PBEsol run on Nb2ZrMoO8 in Pmm2, #25, -1.5% uniaxial strain along [010] finished: density of electronic states g(E) within roughly 0.4 eV on either side of the Fermi level = 0.830 states/eV per atom, strain energy Es = 2.224 meV/atom, longitudinal stress in uniaxial tension (+) or compression (−) = -4.289 GPa
GFN1-xTB (tight binding) run on InN in F-43m, #216, +3% uniaxial strain along [110], other dimensions held (remark: without LO-TO splitting) finished: ω_max(Γ) = 413 cm⁻¹; vs measured: InN (F-43m): highest zone-centre phonon = 457 cm⁻¹ (film, Raman scattering)
MACE-MPA-0+D3(BJ) (machine-learned potential) run on trigonal Cs3Sb2Br9 in P-3m1, #164, +2% uniaxial strain along [1-100], other dimensions held finished: strain energy Es = 0.918 meV/atom, longitudinal stress in uniaxial tension (+) or compression (−) = 0.393 GPa
GW (G0W0@PBE) run on BaSrTi2O6 in Amm2, #38 finished: calculated lowest direct bandgap = 3.533 eV; vs measured: BaSrTi2O6 (alloy, Pm-3m): smallest direct gap = 3.96 eV (film, optical transmittance)
PBE+D3(BJ) run on ZrMo3Se3Te5 in Pm, #6, +0.75% biaxial strain in the (001) plane finished: lattice parameter a = 6.438 Å, b lattice parameter = 3.387 Å, unit cell dimension c = 12.91 Å, mass per unit volume = 7.438 g/cm³, average distance from each atom to its closest neighbor = 2.648 Å, shortest Mo–neighbor distance in the first coordination shell = 2.514 Å
PBEsol run on HgS in P63mc, #186 finished: lattice parameter a = 4.162 Å, unit cell dimension c = 33.97 Å, mass per unit volume = 7.583 g/cm³, average distance from each atom to its closest neighbor = 2.548 Å, shortest Hg–neighbor distance in the first coordination shell = 2.547 Å, d_max from Hg to its first coordination shell = 2.551 Å; vs measured: HgS (phase not stated): density = 7.73 g/cm³
r2SCAN run on BiAl3O6 in R3, #146 finished: calculated band gap Eg = 3.2 eV
PW91 run on MoN in P63/mmc finished: density of electronic states g(E) within roughly 0.2 eV on either side of the Fermi level = 0.376 states/eV per atom
PET-OMat-S (machine-learned potential) run on Ti2FeSeS2 in C2, #5 finished: formation energy from the elements = -0.9 eV per atom
MACE-MPA-0 (machine-learned potential) run on zinc-blende BeS in F-43m, -1.5% uniaxial strain along [001] finished: volume = 14 A^3/atom
LDA run on GeSSe in C2/m, #12 finished: density of electronic states g(E) within roughly 0.2 eV on either side of the Fermi level = 0.145 states/eV per atom
PBEsol run on spinel CdAl2O4, +0.8% uniaxial strain along [001] finished: strain energy Es = 0.213 meV/atom, longitudinal stress in uniaxial tension (+) or compression (−) = 0.909 GPa
PBE+U run on Sr2CaMn3O6 in Fmmm, #69 finished: volume = 15 A^3/atom
PBE run on SbVSe4, ultrathin sheet, -0.8% uniaxial strain in its plane, at right angles to a shortest lattice vector finished: density of electronic states g(E) within roughly 0.2 eV on either side of the Fermi level = 0.638 states/eV per atom, maximum site-projected spin moment = 0.887 μB
PET-OMAD-S (machine-learned potential) run on YGa2AlN4 in P3m1, #156 finished: min. optical phonon freq. at Γ (imag. as negative) = -47.47 cm⁻¹
PBEsol run on Mg3Hg3Zn2Se8 in Cmm2, #35, on the lattice of Cd3Hg3Zn2Se8 finished: average distance from each atom to its closest neighbor = 2.536 Å, average nearest-neighbor distance at the 4-coordinate Mg site = 2.596 Å
vdW-DF-cx run on In3GaO6 in R3, -1.2% uniaxial strain along [0001] finished: calculated lowest direct bandgap = 1.255 eV
PBEsol run on CuSn3O4, ultrathin sheet, +6% uniaxial strain in its plane, at right angles to a shortest lattice vector finished: density of electronic states g(E) within roughly 0.2 eV on either side of the Fermi level = 0.232 states/eV per atom, spin polarization near EF = 3.26 %, strain energy Es = 27.14 meV/atom, uniaxial stress as force per unit width (positive for tension) = 4.011 N/m
HSE06 run on GeSb2Te4, ultrathin sheet, -2% biaxial strain in its plane (remark: doubtful) finished: CBM depth below vacuum = 3.8 eV
PBE run on shandite-type Pd3Pb2S2, -2% uniaxial strain along [11-20] finished: strain energy Es = 1.308 meV/atom, longitudinal stress in uniaxial tension (+) or compression (−) = -0.983 GPa
r2SCAN run on Mg3Pb5S7Se in R3m, #160, +0.8% biaxial strain in the (0001) plane finished: strain energy Es = 0.861 meV/atom, average in-plane stress (σxx + σyy)/2 (tensile > 0) = 0.776 GPa
PBEsol run on ordered Ga0.75Al0.25N in P3m1, #156, +3% biaxial strain in the (0001) plane (remark: without LO-TO splitting) finished: ω_max(Γ) = 732 cm⁻¹
r2SCAN run on 8H-SiC, +1.5% uniaxial strain along [11-20] finished: direction-averaged hole mass mh (harmonic mean) = 0.537 m0; vs measured: unstrained SiC (6H, P63mc): hole mass = 1 m_e (single overall value)
PET-MAD-S 1.6 (machine-learned potential) run on PbGe7 in Pmm2, #25 finished: min. optical phonon freq. at Γ (imag. as negative) = 28.71 cm⁻¹